Relaxed structures from a DFT study of Ru on C's site in Si2CN4 (Aea2)

They can include metastable forms and reference structures, such as a clean host or a free molecule. Learned potentials proposed many of the starting structures, and made any amorphous part.

A periodic cell (C23N96RuSi48, charge +1, atomic moments summing to 0.8 μB), relaxed in r2SCAN with forces of up to 0.24 eV/Å left:
168
Lattice="0 -13.9259 0 0 0 -14.5487 10.9346 -6.963 -7.2743" pbc="T T T"
N 10.886 -8.455 -21.522
N 10.244 -17.002 -21.076
Ru 10.396 -7.045 -20.731
Si 8.821 -9.802 -19.453
N 8.818 -8.01 -19.492
Si 7.616 -18.027 -19.374
Si 10.389 -16.734 -19.382
C 8.254 -6.927 -19.241
N 7.88 -5.809 -19.062
N 10.7 -15.124 -19.031
N 7.511 -10.539 -18.65
N 10.294 -10.184 -18.664
N 8.887 -17.152 -18.639
Si 8.726 -16.713 -16.969
Si 7.695 -11.036 -16.997
Si 10.451 -9.789 -16.983
Si 4.944 -9.737 -16.986
Si 5.98 -4.087 -16.956
N 8.085 -12.677 -16.872
N 8.341 -15.077 -16.773
C 8.213 -13.877 -16.839
N 10.81 -8.148 -16.8
C 5.459 -6.912 -16.754
N 5.327 -8.111 -16.733
N 5.607 -5.717 -16.73
N 7.504 -17.672 -16.221
N 10.243 -17.078 -16.229
N 6.177 -10.7 -16.247
N 3.432 -10.103 -16.234
N 8.931 -10.111 -16.234
N 4.776 -3.118 -16.213
Si 6.03 -11.08 -14.572
Si 3.3 -9.763 -14.555
Si 8.768 -9.76 -14.552
Si 2.286 -4.172 -14.564
Si 7.666 -18.052 -14.548
Si 4.94 -16.699 -14.535
Si 10.403 -16.727 -14.546
Si 0.555 -10.971 -14.535
N 10.771 -15.103 -14.29
C 5.489 -13.896 -14.316
N 5.66 -12.705 -14.338
N 2.884 -8.157 -14.258
N 8.398 -8.135 -14.294
C 2.854 -6.954 -14.335
C 8.214 -6.944 -14.325
N 8.031 -5.753 -14.304
N 2.833 -5.749 -14.348
N 5.322 -15.088 -14.235
N 0.117 -12.6 -14.12
N 6.151 -17.69 -13.801
N 8.888 -17.091 -13.799
N 2.068 -10.71 -13.795
N 7.544 -10.734 -13.82
N 4.808 -10.122 -13.814
N 10.28 -10.129 -13.807
N 0.735 -4.001 -13.799
N 3.417 -3.125 -13.794
Si 8.729 -16.755 -12.117
Si 2.215 -11.088 -12.122
Si 7.679 -11.118 -12.147
Si 4.951 -9.766 -12.136
Si 10.425 -9.79 -12.126
Si 0.601 -4.209 -12.091
Si 5.999 -4.138 -12.128
Si 3.292 -2.787 -12.113
C 2.758 -13.904 -11.869
C 8.191 -13.943 -11.887
N 2.589 -12.71 -11.871
N 8.027 -12.748 -11.887
N 5.333 -8.149 -11.855
C 5.464 -6.951 -11.891
N 5.592 -5.754 -11.865
N 2.917 -15.096 -11.807
N 8.354 -15.136 -11.826
N 10.795 -8.171 -11.824
C 0.019 -6.985 -11.772
N 0.267 -5.81 -11.712
N 7.522 -17.747 -11.375
N 10.247 -17.127 -11.376
N 0.684 -10.747 -11.389
N 6.163 -10.743 -11.396
N 8.905 -10.166 -11.387
N 3.431 -10.118 -11.384
N 2.093 -3.775 -11.367
N 4.807 -3.148 -11.373
Si 7.66 -18.138 -9.704
Si 10.379 -16.782 -9.703
Si 4.974 -16.729 -9.698
Si 0.527 -11.086 -9.701
Si 5.98 -11.102 -9.726
Si 3.263 -9.759 -9.71
Si 8.754 -9.845 -9.708
Si 2.253 -4.127 -9.689
C 0.017 -13.915 -9.507
C 5.478 -13.917 -9.467
N 0.136 -12.715 -9.458
N 5.569 -12.715 -9.456
C 2.766 -6.939 -9.453
N 10.69 -15.158 -9.384
N 5.388 -15.119 -9.413
N 8.491 -8.209 -9.378
N 2.88 -8.14 -9.436
C 8.237 -7.03 -9.446
N 7.989 -5.849 -9.443
N 2.655 -5.74 -9.407
N 7.497 -10.77 -8.969
N 2.045 -10.732 -8.96
N 10.246 -10.335 -8.975
N 4.78 -10.115 -8.965
N 0.73 -3.779 -8.951
N 3.455 -3.141 -8.951
N 6.161 -17.733 -8.94
N 8.886 -17.192 -8.939
Si 8.706 -16.771 -7.286
Si 7.621 -11.162 -7.304
Si 2.202 -11.08 -7.28
Si 10.429 -10.087 -7.311
Si 4.93 -9.761 -7.291
Si 0.568 -4.134 -7.273
Si 5.984 -4.143 -7.264
Si 3.291 -2.774 -7.281
C 8.082 -13.986 -7.081
N 7.942 -12.792 -7.055
N 8.206 -15.183 -7.048
N 2.899 -15.086 -7.012
C 2.747 -13.891 -7.042
N 2.593 -12.697 -7.01
N 5.337 -8.145 -7.007
C 0.021 -6.949 -7.037
C 5.441 -6.945 -7.023
N 0.207 -5.758 -6.999
N 5.557 -5.746 -6.962
N 7.527 -17.782 -6.513
N 0.686 -10.738 -6.53
N 6.146 -10.729 -6.535
N 8.911 -10.292 -6.541
N 3.417 -10.102 -6.538
N 2.087 -3.762 -6.54
N 4.809 -3.118 -6.524
Si 4.928 -16.661 -4.85
Si 0.54 -11.117 -4.857
Si 3.253 -9.749 -4.86
Si 2.249 -4.118 -4.868
Si 6.015 -11.03 -4.85
N 5.285 -15.03 -4.593
C 0.029 -13.941 -4.602
C 5.523 -13.848 -4.59
N 0.196 -12.747 -4.592
N 2.858 -8.13 -4.596
C 2.771 -6.926 -4.622
N 2.691 -5.723 -4.583
N 5.778 -12.669 -4.524
N 6.134 -17.64 -4.085
N 2.051 -10.733 -4.105
N 4.775 -10.096 -4.113
N 0.718 -3.808 -4.13
N 3.421 -3.106 -4.103
Si 0.601 -4.22 -2.473
Si 2.219 -11.085 -2.43
Si 3.261 -2.771 -2.421
C 2.73 -13.893 -2.167
C 0.053 -7.03 -2.201
N 0.355 -5.864 -2.222
N 2.856 -15.09 -2.126
N 2.608 -12.695 -2.142
N 0.699 -10.738 -1.669
N 2.07 -3.777 -1.679

A periodic cell (C11N48RuSi24, charge -2), relaxed in r2SCAN with forces of up to 0.12 eV/Å left:
84
Lattice="10.9346 0 0 5.4673 -6.963 -7.2743 5.4673 6.963 -7.2743" pbc="T T T"
C 16.393 0 -14.31
N 19.271 -1.223 -11.91
C 13.626 0.021 -11.907
C 19.169 -0.021 -11.927
N 13.504 1.224 -11.893
N 13.772 -1.176 -11.849
N 19.038 1.177 -11.835
Si 13.151 -4.347 -9.708
Si 7.659 -4.075 -9.691
Si 10.449 -2.832 -9.717
Si 15.796 -2.805 -9.715
Si 16.961 2.719 -9.718
Si 11.433 2.847 -9.723
Si 8.695 4.194 -9.703
Si 14.226 4.195 -9.645
N 10.82 -1.194 -9.464
N 15.872 -1.128 -9.457
C 10.937 0.007 -9.506
C 16.405 -0.047 -9.501
N 16.941 1.033 -9.494
N 11.052 1.208 -9.485
N 11.636 -3.823 -8.955
N 17.137 -3.549 -8.952
N 8.927 -3.159 -8.957
N 7.495 3.221 -8.953
N 12.927 3.211 -8.969
N 15.645 3.451 -8.952
N 10.206 3.799 -8.956
N 14.349 -3.308 -8.947
Si 11.469 -4.16 -7.28
Si 5.953 -3.942 -7.28
Si 8.758 -2.799 -7.28
Si 14.158 -2.833 -7.308
Si 7.687 2.813 -7.289
Si 13.083 2.795 -7.31
Si 15.875 3.961 -7.309
Si 10.377 4.152 -7.278
N 13.539 -1.262 -7.177
C 13.474 -0.058 -7.171
N 16.235 -5.45 -7.105
C 8.34 0.036 -7.101
N 13.372 1.139 -7.121
N 8.296 1.238 -7.123
N 5.452 5.51 -7.066
N 11.037 -5.765 -6.968
N 8.408 -1.166 -7.029
N 10.79 5.766 -7.021
N 12.992 -3.837 -6.526
N 7.503 -3.703 -6.523
N 10.262 -3.171 -6.52
N 15.705 -2.892 -6.528
N 6.151 2.941 -6.542
N 11.581 3.167 -6.526
N 14.349 3.624 -6.516
N 8.852 3.837 -6.529
Si 13.142 -4.181 -4.855
Si 7.655 -4.098 -4.853
Si 14.215 4.115 -4.888
Si 4.9 -2.751 -4.826
Si 10.401 -2.829 -4.83
Si 5.998 2.775 -4.847
Si 11.451 2.822 -4.843
Si 8.685 4.155 -4.845
N 10.863 -1.214 -4.588
C 10.962 -0.011 -4.595
N 11.088 1.189 -4.575
N 5.499 1.202 -4.496
C 5.412 0.007 -4.449
N 5.288 -1.188 -4.337
N 6.118 -3.77 -4.13
N 11.609 -3.849 -4.116
N 3.38 -3.154 -4.105
N 8.865 -3.118 -4.093
N 7.506 3.141 -4.104
N 12.975 3.182 -4.105
N 4.792 3.787 -4.117
N 10.225 3.805 -4.119
N 7.866 0.968 -2.355
N 2.894 -1.13 -2.184
C 2.676 0.057 -2.168
N 2.483 1.247 -2.113
N 8.729 -1.207 -1.854
C 8.667 0.125 -1.759
Ru 10.112 0.026 -0.45

A periodic cell (C11N48RuSi24, atomic moments summing to 1.6 μB), relaxed in r2SCAN with forces of up to 0.42 eV/Å left:
84
Lattice="10.9346 0 0 5.4673 -6.963 -7.2743 5.4673 6.963 -7.2743" pbc="T T T"
C 16.412 -0.001 -14.329
N 19.25 -1.232 -11.958
N 13.811 -1.154 -11.852
C 13.67 0.044 -11.898
C 19.158 -0.03 -11.926
N 13.544 1.245 -11.875
N 19.057 1.17 -11.834
Si 13.122 -4.208 -9.726
Si 7.678 -4.097 -9.694
Si 10.433 -2.794 -9.723
Si 15.822 -2.798 -9.723
Si 17.002 2.721 -9.726
Si 11.458 2.858 -9.727
Si 14.263 4.126 -9.681
Si 8.724 4.19 -9.709
N 10.793 -1.165 -9.465
C 10.963 0.029 -9.496
C 16.399 -0.041 -9.473
N 16.899 1.055 -9.468
N 11.136 1.222 -9.464
N 15.899 -1.137 -9.42
N 11.635 -3.78 -8.961
N 17.14 -3.589 -8.963
N 8.929 -3.16 -8.962
N 7.523 3.221 -8.951
N 12.951 3.275 -8.959
N 15.697 3.519 -8.957
N 10.239 3.81 -8.964
N 14.376 -3.335 -8.941
Si 11.467 -4.15 -7.285
Si 6.002 -3.957 -7.299
Si 14.167 -2.853 -7.296
Si 8.766 -2.792 -7.287
Si 7.728 2.81 -7.292
Si 13.097 2.779 -7.309
Si 15.883 3.91 -7.29
Si 10.406 4.155 -7.284
N 16.326 -5.542 -7.205
C 13.536 -0.066 -7.178
N 13.423 1.132 -7.185
N 13.622 -1.267 -7.13
C 8.334 0.03 -7.085
N 8.298 1.234 -7.096
N 11.038 -5.763 -7.035
N 8.385 -1.173 -7.014
N 5.306 5.558 -7.049
N 10.857 5.76 -7.015
N 12.999 -3.866 -6.533
N 7.526 -3.726 -6.528
N 10.27 -3.164 -6.523
N 15.712 -3.015 -6.53
N 6.189 2.984 -6.535
N 11.601 3.152 -6.533
N 14.366 3.623 -6.517
N 8.879 3.851 -6.535
Si 13.158 -4.187 -4.852
Si 7.67 -4.097 -4.855
Si 14.213 4.106 -4.876
Si 8.728 4.188 -4.858
Si 4.915 -2.768 -4.838
Si 10.435 -2.815 -4.843
Si 6.02 2.792 -4.84
Si 11.466 2.816 -4.848
N 10.882 -1.209 -4.562
C 10.972 -0.005 -4.585
C 5.448 0.017 -4.492
N 5.59 1.211 -4.459
N 11.065 1.198 -4.545
N 5.299 -1.177 -4.445
N 6.14 -3.76 -4.13
N 11.622 -3.849 -4.123
N 3.402 -3.162 -4.11
N 8.888 -3.104 -4.104
N 7.533 3.183 -4.112
N 12.992 3.157 -4.106
N 4.807 3.801 -4.125
N 10.253 3.814 -4.125
N 7.842 1.047 -2.356
N 2.912 -1.139 -2.189
C 2.695 0.047 -2.165
N 2.475 1.231 -2.085
C 8.462 0.045 -2.001
N 8.823 -1.165 -1.902
Ru 10.039 0.027 -0.478

A periodic cell (C11N48RuSi24, atomic moments summing to 1.6 μB), relaxed in r2SCAN with forces of up to 0.50 eV/Å left:
84
Lattice="10.9346 0 0 5.4673 -6.963 -7.2743 5.4673 6.963 -7.2743" pbc="T T T"
C 16.401 0.015 -14.313
N 19.261 -1.196 -11.878
C 19.144 0.004 -11.912
C 13.673 0.056 -11.86
N 19.015 1.201 -11.88
N 13.827 -1.14 -11.839
N 13.544 1.256 -11.802
Si 7.673 -4.121 -9.689
Si 13.092 -4.148 -9.711
Si 10.395 -2.778 -9.708
Si 15.84 -2.845 -9.693
Si 16.974 2.722 -9.719
Si 11.436 2.87 -9.711
Si 14.24 4.122 -9.675
Si 8.696 4.173 -9.695
C 16.441 -0.075 -9.466
C 10.95 0.04 -9.473
N 16.849 1.054 -9.512
N 10.778 -1.154 -9.445
N 16.044 -1.208 -9.36
N 11.133 1.231 -9.435
N 11.598 -3.77 -8.949
N 17.091 -3.759 -8.946
N 14.355 -3.301 -8.932
N 8.885 -3.133 -8.95
N 7.5 3.2 -8.934
N 12.923 3.299 -8.939
N 15.667 3.52 -8.947
N 10.213 3.812 -8.946
Si 11.452 -4.127 -7.269
Si 8.72 -2.796 -7.27
Si 14.162 -2.803 -7.288
Si 7.695 2.804 -7.268
Si 13.107 2.839 -7.283
Si 15.896 3.956 -7.289
Si 10.381 4.166 -7.271
N 5.602 5.537 -7.255
Si 5.961 -4.072 -7.246
N 13.655 -1.2 -7.138
C 13.578 0.002 -7.148
N 8.262 1.227 -7.062
N 13.487 1.204 -7.115
N 11.084 -5.753 -7.008
N 8.347 -1.179 -6.97
C 8.296 0.023 -7.048
N 10.798 5.781 -7.015
N 5.468 -5.641 -6.853
N 7.501 -3.753 -6.516
N 12.974 -3.794 -6.526
N 10.233 -3.165 -6.519
N 15.695 -3.024 -6.532
N 6.147 2.966 -6.513
N 11.597 3.187 -6.52
N 14.359 3.748 -6.516
N 8.859 3.843 -6.519
Si 13.131 -4.151 -4.856
Si 14.195 4.149 -4.853
Si 7.65 -4.101 -4.839
Si 4.896 -2.767 -4.84
Si 10.409 -2.805 -4.842
Si 5.995 2.798 -4.818
Si 11.456 2.832 -4.841
Si 8.717 4.198 -4.845
N 10.851 -1.195 -4.576
C 10.964 0.006 -4.594
N 5.251 -1.158 -4.478
C 5.441 0.029 -4.465
N 11.076 1.207 -4.545
N 5.638 1.214 -4.366
N 11.602 -3.82 -4.109
N 6.126 -3.737 -4.11
N 3.387 -3.16 -4.098
N 8.867 -3.091 -4.096
N 7.508 3.215 -4.095
N 12.975 3.184 -4.097
N 4.783 3.812 -4.112
N 10.233 3.804 -4.102
N 7.925 1.117 -2.293
N 2.857 -1.167 -2.167
C 2.729 0.03 -2.179
C 8.304 -0.013 -2.169
N 2.622 1.231 -2.145
N 8.786 -1.133 -1.953
Ru 10.315 0.025 -0.577

A periodic cell (C11N48RuSi24, charge +2), relaxed in r2SCAN with forces of up to 0.20 eV/Å left:
84
Lattice="10.9346 0 0 5.4673 -6.963 -7.2743 5.4673 6.963 -7.2743" pbc="T T T"
C 16.341 0.072 -14.236
N 19.392 -1.085 -12.051
C 19.215 0.103 -11.955
N 13.451 1.207 -11.855
C 13.602 0.011 -11.796
N 19.062 1.293 -11.816
N 13.743 -1.185 -11.699
Si 13.083 -4.187 -9.661
Si 7.678 -3.973 -9.743
Si 15.812 -2.855 -9.694
Si 10.399 -2.743 -9.691
Si 16.937 2.73 -9.724
Si 11.363 2.875 -9.666
Si 14.146 4.122 -9.657
Si 8.657 4.201 -9.66
N 16.775 1.082 -9.455
N 16.231 -1.262 -9.368
N 10.77 -1.121 -9.437
C 16.489 -0.088 -9.445
C 10.835 0.084 -9.423
N 10.89 1.288 -9.349
N 17.088 -3.814 -8.954
N 11.579 -3.744 -8.925
N 14.33 -3.24 -8.927
N 8.871 -3.087 -8.918
N 7.449 3.242 -8.909
N 12.884 3.202 -8.929
N 15.625 3.538 -8.94
N 10.178 3.93 -8.928
Si 6.044 -4.076 -7.269
Si 14.181 -2.836 -7.268
Si 13.011 2.782 -7.268
Si 15.788 3.779 -7.278
N 6.053 -5.864 -7.218
Si 11.42 -4.082 -7.243
Si 8.721 -2.742 -7.23
Si 7.676 2.815 -7.243
Si 10.332 4.234 -7.227
N 5.539 5.411 -7.24
C 13.644 -0.02 -7.053
N 10.996 -5.693 -6.963
N 8.264 -1.15 -6.954
N 13.952 -1.186 -7.012
C 8.247 0.051 -7.021
N 13.355 1.151 -7.039
N 8.242 1.258 -7.029
N 10.728 5.837 -6.905
N 7.507 -3.735 -6.48
N 12.937 -3.736 -6.503
N 15.675 -3.302 -6.499
N 10.227 -3.087 -6.492
N 6.113 2.978 -6.475
N 11.52 3.2 -6.516
N 14.293 3.696 -6.513
N 8.78 3.915 -6.498
Si 14.187 4.224 -4.876
Si 7.629 -4.117 -4.795
Si 13.11 -4.081 -4.833
Si 4.901 -2.808 -4.844
Si 10.362 -2.766 -4.805
Si 5.946 2.766 -4.759
Si 11.42 2.858 -4.838
Si 8.652 4.168 -4.789
N 5.364 -1.197 -4.734
C 5.439 -0.005 -4.593
N 10.748 -1.152 -4.486
C 10.957 0.036 -4.535
N 11.2 1.218 -4.5
N 5.5 1.185 -4.388
N 6.091 -3.773 -4.071
N 11.58 -3.779 -4.091
N 8.839 -3.138 -4.065
N 3.354 -3.034 -4.069
N 7.472 3.136 -4.066
N 12.919 3.353 -4.103
N 4.75 3.829 -4.094
N 10.18 3.778 -4.088
N 2.726 1.306 -2.423
C 2.769 0.129 -2.3
C 8.217 -0.035 -2.089
N 7.927 1.135 -2.106
N 8.527 -1.202 -2.004
N 2.637 -1.073 -1.927
Ru 1.185 -0.403 -0.443

A periodic cell (C11N48RuSi24, charge +2), relaxed in r2SCAN with forces of up to 0.13 eV/Å left:
84
Lattice="10.9346 0 0 5.4673 -6.963 -7.2743 5.4673 6.963 -7.2743" pbc="T T T"
C 16.465 -0.044 -14.3
Ru 11.168 0.26 -13.235
N 12.925 0.975 -12.229
C 13.581 -0.086 -12.046
N 14.054 -1.157 -11.885
N 19.211 -1.213 -11.77
C 19.116 -0.009 -11.827
N 19.056 1.199 -11.825
Si 15.858 -2.737 -9.762
Si 13.184 -4.167 -9.72
Si 7.688 -4.127 -9.697
Si 10.462 -2.841 -9.711
Si 11.446 2.812 -9.71
Si 16.938 2.87 -9.695
Si 14.172 4.114 -9.734
Si 8.737 4.192 -9.697
N 16.09 -1.083 -9.604
C 10.968 -0.023 -9.482
C 16.313 0.095 -9.502
N 11.065 1.18 -9.512
N 10.884 -1.225 -9.439
N 16.499 1.279 -9.354
N 11.662 -3.842 -8.97
N 17.149 -3.552 -8.979
N 8.948 -3.198 -8.974
N 14.382 -3.172 -8.966
N 12.974 3.146 -8.964
N 7.518 3.22 -8.96
N 10.252 3.792 -8.962
N 15.716 3.886 -8.949
Si 11.503 -4.197 -7.289
Si 6.027 -3.79 -7.333
Si 8.818 -2.783 -7.314
Si 14.146 -2.776 -7.306
Si 7.687 2.822 -7.303
Si 13.134 2.799 -7.286
Si 10.44 4.125 -7.283
Si 15.84 4.083 -7.258
N 5.508 -5.472 -7.078
N 8.448 -1.164 -7.087
N 13.658 -1.189 -7.06
C 8.253 0.024 -7.078
C 13.652 0.017 -7.058
N 11.109 -5.807 -6.986
N 8.058 1.211 -7.013
N 13.645 1.221 -7
N 10.88 5.72 -6.986
N 8.898 3.806 -6.552
N 5.236 5.744 -6.637
N 13.02 -3.828 -6.535
N 7.528 -3.68 -6.548
N 10.287 -3.212 -6.543
N 15.699 -2.999 -6.528
N 11.615 3.096 -6.538
N 6.168 3.178 -6.548
N 14.325 3.823 -6.527
Si 7.599 -4.152 -4.904
Si 10.392 -2.887 -4.862
Si 11.503 2.723 -4.859
Si 6.022 2.848 -4.86
Si 8.809 4.077 -4.878
Si 13.156 -4.147 -4.846
Si 4.91 -2.731 -4.818
Si 14.184 4.146 -4.831
C 10.871 -0.074 -4.596
C 5.496 0.046 -4.564
N 11.153 1.099 -4.59
N 5.663 1.237 -4.566
N 10.569 -1.243 -4.542
N 5.336 -1.147 -4.496
N 6.112 -3.789 -4.135
N 11.64 -3.791 -4.104
N 8.904 -3.416 -4.097
N 3.406 -3.129 -4.104
N 13.021 3.101 -4.113
N 7.532 3.241 -4.114
N 10.29 3.722 -4.122
N 4.806 3.83 -4.13
N 8.229 -1.237 -2.383
C 8.19 -0.03 -2.338
N 8.143 1.174 -2.257
N 2.927 -1.14 -2.143
C 2.664 0.035 -2.112
N 2.375 1.206 -1.999

A periodic cell (C11N48RuSi24, charge -4), relaxed in r2SCAN with forces of up to 0.26 eV/Å left:
84
Lattice="10.9346 0 0 5.4673 -6.963 -7.2743 5.4673 6.963 -7.2743" pbc="T T T"
C 16.431 -0.062 -14.308
Ru 12.302 -0.038 -14.284
C 13.512 -0.042 -12.594
N 13.807 1.148 -12.054
N 13.824 -1.165 -11.966
C 19.148 0.028 -11.874
N 19.232 -1.177 -11.818
N 19.049 1.231 -11.849
Si 14.151 4.049 -9.795
Si 13.126 -4.187 -9.734
Si 15.845 -2.871 -9.726
Si 10.413 -2.825 -9.732
Si 11.422 2.83 -9.741
Si 16.892 2.788 -9.71
Si 7.696 -4.241 -9.641
Si 8.649 4.306 -9.619
N 10.934 -1.225 -9.529
C 16.389 -0.05 -9.493
C 10.99 -0.019 -9.531
N 16.613 1.131 -9.47
N 11.043 1.183 -9.455
N 16.206 -1.241 -9.428
N 11.61 -3.833 -8.966
N 14.328 -3.217 -8.959
N 8.886 -3.085 -8.997
N 7.475 3.148 -8.98
N 12.926 3.158 -8.955
N 15.633 3.69 -8.972
N 10.204 3.772 -8.965
N 17.059 -3.808 -8.949
Si 11.468 -4.195 -7.282
Si 14.149 -2.796 -7.298
Si 8.831 -2.664 -7.326
Si 7.61 2.835 -7.299
Si 13.125 2.849 -7.284
Si 10.37 4.094 -7.291
Si 15.873 4.261 -7.316
Si 6.052 -3.93 -7.22
N 8.942 -0.962 -7.211
N 16.28 5.844 -7.206
N 13.608 -1.188 -7.147
C 13.59 0.018 -7.108
C 8.385 0.105 -7.132
N 11.194 -5.841 -7.029
N 7.846 1.175 -7.006
N 13.562 1.221 -7.016
N 10.804 5.708 -6.984
N 12.977 -3.797 -6.523
N 7.493 -3.262 -6.542
N 10.268 -3.228 -6.546
N 15.658 -2.986 -6.533
N 11.597 3.124 -6.524
N 6.109 3.179 -6.549
N 8.891 3.683 -6.538
N 14.319 3.836 -6.54
N 6.187 -5.327 -6.31
Si 7.462 -4.407 -5.145
Si 5.974 2.853 -4.885
Si 8.68 4.216 -4.886
Si 14.159 4.151 -4.855
Si 13.135 -4.105 -4.826
Si 10.308 -2.922 -4.845
Si 4.891 -2.773 -4.817
Si 11.456 2.773 -4.835
N 10.732 -1.265 -4.606
C 10.927 -0.076 -4.629
C 5.416 0.044 -4.57
N 11.114 1.121 -4.62
N 5.565 1.238 -4.593
N 5.281 -1.149 -4.498
N 8.804 -3.26 -4.162
N 6.102 -3.759 -4.108
N 11.59 -3.841 -4.117
N 3.347 -3.06 -4.072
N 7.487 3.167 -4.118
N 12.969 3.152 -4.08
N 10.206 3.725 -4.118
N 4.756 3.806 -4.127
N 8.303 -1.254 -2.239
C 8.179 -0.059 -2.248
N 8.04 1.146 -2.214
N 2.716 1.165 -2.133
N 2.843 -1.157 -1.811
C 2.495 0.062 -1.43

A periodic cell (C11N48RuSi24, charge -3, atomic moments summing to 0.9 μB), relaxed in r2SCAN with forces of up to 0.16 eV/Å left:
84
Lattice="10.9346 0 0 5.4673 -6.963 -7.2743 5.4673 6.963 -7.2743" pbc="T T T"
C 16.37 0.033 -14.3
Ru 11.558 -0.284 -13.418
C 13.14 0.019 -12.293
N 13.318 -1.251 -11.913
N 13.766 1.1 -11.852
N 18.837 1.197 -11.77
C 19.1 0.012 -11.72
N 19.285 -1.17 -11.575
N 15.708 -2.997 -11.399
Si 7.714 -4.028 -9.798
Si 13.198 -4.203 -9.688
Si 10.468 -2.871 -9.707
Si 15.895 -2.742 -9.705
Si 11.471 2.757 -9.724
Si 16.963 2.912 -9.686
Si 14.191 4.077 -9.658
Si 8.789 4.203 -9.728
C 10.921 -0.036 -9.502
N 10.936 1.173 -9.461
N 10.875 -1.239 -9.439
N 16.128 -1.092 -9.357
C 16.375 0.087 -9.444
N 16.627 1.268 -9.446
N 17.162 -3.666 -8.981
N 7.55 3.269 -8.959
N 10.293 3.807 -8.969
N 11.689 -3.815 -8.919
N 8.957 -3.173 -8.935
N 14.408 -3.226 -8.941
N 12.99 3.041 -8.949
N 15.735 3.833 -8.9
N 5.814 -5.885 -7.261
Si 6.075 -4.254 -7.328
Si 14.274 -2.913 -7.258
Si 8.758 -2.818 -7.268
Si 13.039 2.619 -7.269
Si 7.736 2.832 -7.296
Si 10.403 4.163 -7.28
Si 11.487 -4.129 -7.242
N 8.28 1.222 -7.191
Si 15.811 3.96 -7.157
C 13.485 -0.177 -7.065
C 8.314 0.019 -7.129
N 12.989 0.918 -7.141
N 11.025 -5.73 -6.97
N 8.356 -1.183 -7.022
N 10.791 5.798 -7.04
N 13.952 -1.282 -6.929
N 7.564 -3.779 -6.524
N 13.016 -3.832 -6.504
N 15.775 -3.282 -6.539
N 10.3 -3.1 -6.508
N 6.212 2.988 -6.538
N 11.594 3.197 -6.528
N 14.361 3.275 -6.499
N 8.899 3.827 -6.527
N 4.678 5.306 -6.18
Si 14.476 4.335 -5.053
Si 7.769 -4.294 -4.862
Si 5.022 -2.926 -4.881
Si 13.151 -4.141 -4.815
Si 10.397 -2.723 -4.822
Si 6.077 2.724 -4.828
Si 11.506 2.979 -4.818
Si 8.636 4.276 -4.844
N 5.431 -1.302 -4.647
N 10.679 -1.059 -4.592
C 5.578 -0.107 -4.62
C 10.884 0.139 -4.575
N 5.736 1.084 -4.534
N 11.074 1.329 -4.509
N 13.039 3.338 -4.164
N 6.22 -3.873 -4.109
N 11.664 -3.637 -4.077
N 3.488 -3.207 -4.112
N 8.913 -3.188 -4.074
N 7.609 3.048 -4.096
N 4.842 3.637 -4.052
N 3.008 -1.113 -2.282
C 2.799 0.082 -2.314
N 2.618 1.27 -2.336
N 8.228 -1.281 -2.107
C 8.165 -0.075 -2.118
N 8.064 1.127 -2.079
